{"formula": "sodium barium orthovanadate", "sg": "P3, No. 143", "xc": "r²SCAN+U", "density [g/cm³]": 4.23, "energy above competing phases [meV/atom]": 18}
{"formula": "Cl₇Cs₂Nb₃O₅", "sg": "C2/c, No. 15", "xc": "r²SCAN+rVV10", "density [g/cm³]": 3.64, "energy above competing phases [meV/atom]": -24, "cohesive energy [eV/atom]": 5.06}
{"formula": "tetralithium silicate", "sg": "Cm, No. 8", "xc": "r2SCAN", "energy of formation [eV/atom]": -2.50, "experiment": "Li4SiO4 (P21/m): formation enthalpy -543.2 kcal/mol (single crystal, 298 K)"}
{"formula": "NbO₄V", "sg": "Pnc2, No. 30", "xc": "r²SCAN+rVV10", "density [g/cm³]": 5.31, "energy above competing phases [meV/atom]": -27, "cohesive energy [eV/atom]": 6.71}
{"formula": "Mg(BF4)2", "sg": "C2/m", "xc": "DD-r²SCANH", "excess of the least direct gap over the band gap by DD-r2SCANH [eV]": 0.12}
{"formula": "Cs3AlCl6", "sg": "C2/m", "xc": "r²SCAN+rVV10", "volume [Å³/atom]": 34.3}
{"formula": "BaNa₂O₂", "sg": "I4̄2d, No. 122", "xc": "HSE06", "net moment [μB/atom]": 0.00}
{"formula": "MgMnO₆P₂", "sg": "P312, No. 149", "case": "start: r²SCAN", "xc": "DFT (r²SCAN)", "band gap of the r2SCAN run from which G0W0 starts [eV]": 3.55}
{"formula": "RhTeF", "sg": "P63/mmc", "xc": "r²SCAN+rVV10", "density [g/cm³]": 6.62, "energy above competing phases [meV/atom]": 218, "cohesive energy [eV/atom]": 4.00}
{"formula": "LiY2B6", "sg": "P6/mmm", "xc": "r2SCAN", "energy of formation [eV/atom]": -0.41}
{"formula": "Al₂CeO₆Y", "sg": "Pmc2₁, No. 26", "xc": "PBE", "volume [Å³/atom]": 10.8}
{"formula": "LaThAsN4", "sg": "P21", "xc": "r²SCAN+rVV10", "energy of formation [eV/atom]": -1.09}
{"formula": "AgCl₂Cs", "sg": "R3̄m, No. 166", "xc": "r2SCAN", "volume [Å³/atom]": 32.6, "experiment": "AgCl2Cs (Cmcm): volume 29.84 Å³/atom (diffraction)"}
{"formula": "SrPtSi", "sg": "P213", "xc": "r2SCAN", "volume [Å³/atom]": 23.0}
{"formula": "Ag₂BaSe₄Si", "sg": "I222, No. 23", "case": "gap: HSE06, wavelength: 589, thickness: 500", "xc": "r²SCAN+rVV10 with independent particles and HSE06's gap, where absorption reaches 1 per μm", "remark": "by direct transitions alone, 1.36 eV above the indirect gap", "photon energy at which absorption reaches 1 per μm [eV]": 2.58}
{"formula": "FeGa₂Zr₆", "sg": "P6̄2m, No. 189", "xc": "r2SCAN", "largest atomic moment [μB]": 1.38, "magnetisation [T]": 0.00, "size of the spin polarisation at Fermi level [%]": 0.0, "lead of parallel spins over the best other order [meV per magnetic atom]": -11}